- TaCuAl10 (R-3, No. 148), [0001] axis strained uniaxially by -2%: EAM (force field) (remark: doubtful: it relaxed to a cell whose proportions differ from the given one's by over 8%) volume 16.3 Å³ per atom
- cubic perovskite CaMoO3 (Pm-3m, No. 221): r²SCAN bulk modulus 207 GPa
- NiSi2 (Fm-3m), at 8 GPa: GGA-PBE (remark: without LO-TO splitting) highest zone-center phonon frequency 345 cm⁻¹
- Pd3Ni3Cd2N2 (P4mm, No. 99): GGA-PBE volume 13.2 Å³ per atom
- CaLa2TiO6 (P21/c, No. 14): r²SCAN (remark: doubtful: the differences between the cells may be largely numerical noise or rounding) mean electron effective mass 1.86 electron masses
- Fe2PCl (P4mm, No. 99), fixed Mn2PCl cell: GGA-PBE net magnetic moment 0.00 μB per atom
- CoAuInBi (Pmn21, No. 31), +1.5% [001]/[010] shear strain: GGA-PBEsol density of states within about 0.2 eV of the Fermi level 0.613 states/eV per atom, energy relative to the unstrained cell 0.443 meV/atom, shear stress 0.484 GPa
- ordered Sn0.375Si0.125Ge0.5 (P3m1, No. 156), ε_biax = -1.2% in the (11-20) plane: optB88-vdW energy relative to the unstrained cell 2.716 meV/atom, mean in-plane stress, positive in tension -1.331 GPa
- Pd3Ge (Pm-3m, No. 221): GGA-PBEsol volume 14.5 Å³ per atom
- SrPbZrTiO6 (P4mm, No. 99), [001] axis strained uniaxially by -1.5%: MACE-MPA-0 (machine-learned potential) energy relative to the unstrained cell 0.769 meV/atom, uniaxial stress, positive in tension -1.281 GPa
- YInN2 (R-3m, No. 166): GGA-PBEsol mean electron effective mass 0.17 electron masses
- Al4P2BiSb (Pmm2), +1.2% uniaxial strain along [010]: GGA-PBEsol calculated smallest direct gap 0.172 eV
- cobalt monosilicide (P63/mmc, No. 194): rSCAN volume 14.6 Å³ per atom
- Sn3Ge3N8 (Imm2): HSE06@PBE calculated band gap 1.26 eV
- SiBr4 (P21/c), -1.5% uniaxial strain along [001]: HSE calculated smallest direct gap 5.391 eV
- TaW2MoS8 (P3m1, No. 156), ε = +3% along [1-100], all other strain components zero: LDA density of states within about 0.4 eV of the Fermi level 0.168 states/eV per atom
- PbSnAs2 (R3m, No. 160), fixed PbGeAs2 cell: PBE+D3(BJ) mean distance to the nearest neighbour 2.629 Å, mean distance from the Sn site to its 4 nearest neighbours 2.611 Å
- HfSnS4 (P-3m1, No. 164): HSE06@PBE calculated smallest direct gap 2.609 eV
- Cu3Co2Ni (P-3m1): EAM (force field) (remark: without LO-TO splitting) highest zone-center phonon frequency 254 cm⁻¹
- ordered BaZr0.5Ti0.5O3 (Fm-3m, No. 225): LDA volume 13.3 Å³ per atom
- Zr2Fe3Ge (P63/mmc, No. 194), ε_biax = -1.2% in the (0001) plane: r²SCAN (remark: doubtful) energy relative to the unstrained cell 4.741 meV/atom, mean in-plane stress, positive in tension -4.226 GPa
- L12 TiZn3 (Pm-3m, No. 221): GGA-PBE elastic Debye temperature 339.4 K
- D022 tantalum trialuminide: optB88-vdW volume 16.1 Å³ per atom [expt.: volume 15.75 Å³/atom (293 K, diffraction)]
- CrMnS4 (Cmmm, No. 65): GGA-PBEsol (remark: not the ground state; doubtful: it includes the strain energy of another functional's geometry) formation energy -0.45 eV per atom